Simulation summary

1. orthorhombic TaMoAuAl5 in #25: AM05 N(E) within ~0.2 eV of EF 0.307 states/eV per atom
2. trigonal SnSi3CGe3 in #156: PET-OMAD-S (machine-learned potential) lowest Γ-point phonon frequency excluding acoustic modes (imaginary reported as negative) 58.10 cm^-1
3. ZnCdMnNbO6 in P1, spins alternating (010) planes: HISS average volume per atom 11.1 Å^3/atom
4. orthorhombic ordered Hg0.75Zn0.25Te in #38: PBEsol bulk modulus B 44 GPa
5. tetragonal La2Pt2Pd4B in #139, biaxial ε∥ = +1%, (001) plane: OFR2 N(E) within ~0.2 eV of EF 0.467 states/eV per atom
6. cubic CuAl2O4 in #227: HSE06 magnetization M 0.14 Bohr magnetons per atom
7. antifluorite Mg2Ge in Fm-3m: MN12-SX calculated bandgap 0.71 eV [measured: band gap = 0.54 eV (polycrystal)]
8. tetragonal CdZrN2 in #141, lattice parameters set to MgZrN2 values: HSE06 calculated lowest direct bandgap 2.834 eV, reciprocal of the direction-averaged inverse hole effective mass 0.458 m₀
9. tetragonal Ir5CuAl4 in #123, -1.5% biaxial strain in (001), no Poisson relaxation: rMS-RPBEl N(E) within ~0.2 eV of EF 0.282 states/eV per atom
10. tetragonal Zr5Ni4Al in #83, ε_[110] = -0.8%, uniaxial: EAM (force field) average volume per atom 16.9 Å^3/atom
11. BaHfN2 in P4/nmm: DD-RSH-CAM calculated bandgap 2.49 eV [measured: band gap = 2.17 eV (polycrystal, optical absorption edge)]
12. beta-acetonitrile (C2H3N) in Cmc21: DD-PBE0 calculated bandgap 10.80 eV
13. Ti6ZnBi2 in P-62m: SOGGA11 N(E) within ~0.2 eV of EF 0.842 states/eV per atom
14. monoclinic La2Pd2Au3 in #12, biaxial ε∥ = +1.5%, (010) plane: rMS-RPBEl N(E) within ~0.2 eV of EF 0.429 states/eV per atom
15. trigonal ordered Sn0.5Si0.5O2 in #149, biaxial ε∥ = -1.5%, (0001) plane: r2SCAN average electron effective mass 0.61 m₀
16. BeCdO2 in I-42d: r2SCAN E_f -2.03 eV/atom
17. rhombohedral AuSbO2 in #166: AM05 average volume per atom 16.1 Å^3/atom
18. hexagonal BaRh3Zn2 in #191, biaxial ε∥ = -1.2%, (0001) plane: r2SCAN strain perpendicular to the (0001) plane 0.940 %
19. NbVIr10 in C2/m, on the lattice of ZrNbIr10: PBEsol N(E) within ~0.4 eV of EF 0.760 states/eV per atom, shear modulus (VRH average) 196.2 GPa, Young's modulus (Voigt–Reuss–Hill average) 482.2 GPa, ν_VRH 0.229, polycrystalline P-wave velocity 5.350 km/s, polycrystalline shear wave velocity 3.173 km/s
20. pyrochlore Pb2Ta2O7: PBEsol average volume per atom 13.9 Å^3/atom
21. tetragonal CrRh6Au in #123: SevenNet-l3i5 (machine-learned potential) bulk modulus B 252 GPa
22. tetragonal YCuSi in #129, under an applied pressure of 3 GPa: PET-OMat-S (machine-learned potential) average volume per atom 17.8 Å^3/atom [measured: YCuSi (P63/mmc) at ambient pressure: volume = 18.49 Å³/atom (diffraction)]
23. monoclinic CuCPS in #6: RPA@r2SCAN energy difference ΔE with respect to the R3m arrangement having 40% dissimilar-atom pairs -26.60 meV/atom
24. orthorhombic Mg3In2Ge3 in #71, lattice parameters set to Mg3In2Sn3 values: r2SCAN (remark: doubtful: a control may not isolate what it is meant to, or may not be quite as described) average nearest-neighbor distance 3.083 Å, average distance from the Ge site to its 12 nearest neighbors 3.206 Å
25. orthorhombic TaVNi4 in #59: PET-OMat-S (machine-learned potential) lowest Γ-point phonon frequency excluding acoustic modes (imaginary reported as negative) 93.65 cm^-1
26. zinc-blende InSb, biaxial ε∥ = -1.6%, (110) plane: HSE06 average volume per atom 34.2 Å^3/atom [measured: unstrained InSb (F-43m): volume = 34.12 Å³/atom (diffraction)]
27. tetragonal Na2PbSiSe4 in #121, lattice parameters set to Na2BaSiSe4 values: HSE06 calculated lowest direct bandgap 2.432 eV
28. monoclinic MoWCoNi2Si4 in #5, under an applied pressure of 4 GPa: r2SCAN unit cell dimension a 6.644 Å, b lattice parameter 12.08 Å, cell parameter along the c axis 6.647 Å, mass per unit volume 7.701 g/cc, average nearest-neighbor distance 2.315 Å, shortest center-to-vertex distance in the Co coordination polyhedron 2.266 Å
29. α-V2O5 in Pmmn: HSE06 (remark: doubtful: it relaxed to a cell whose proportions differ from the given one's by over 8%) calculated lowest direct bandgap 4.023 eV [measured: smallest direct gap = 2.3 eV (powder, diffuse reflectance)]
30. orthorhombic AgCd2AlSe4 in #42: HSE12 calculated bandgap 2.16 eV
31. tetragonal Cu2MnGeS4 in #121: SCAN magnetization M 0.62 Bohr magnetons per atom
32. orthorhombic Cd2Al in #71: SevenNet-l3i5 (machine-learned potential) (remark: doubtful: it relaxed to a cell whose proportions differ from the given one's by over 8%) average volume per atom 21.4 Å^3/atom